DFT results

Compound	Symmetry	System	measured	Method	Volume per atom [Å3/atom]
cubic Y2BiTe	Fd-3m	-	-	r²SCAN	30.5
monoclinic AuSnAs	C2	-	-	OFR2	24.5
monoclinic C4H10F4SiS2	P21/c	-	-	LDA	9.0
monoclinic Ag4SiCSe6	Pm	-	-	r²SCAN	23.7
tetragonal BaSnZrTiO6	P4mm	-	-	r²SCAN	14.0
fcc Ir	-	+3% (110) biaxial strain	unstrained Ir (Fm-3m): volume 14.15 Å³/atom (diffraction)	r²SCAN	14.9
CuAgZnBr4	P1	P1 order with 67% unlike pairs	-	GFN1-xTB (tight binding)	29.2
Cs2H2Te	C2/c	+2% biaxial strain in the (010) plane	-	LDA	31.8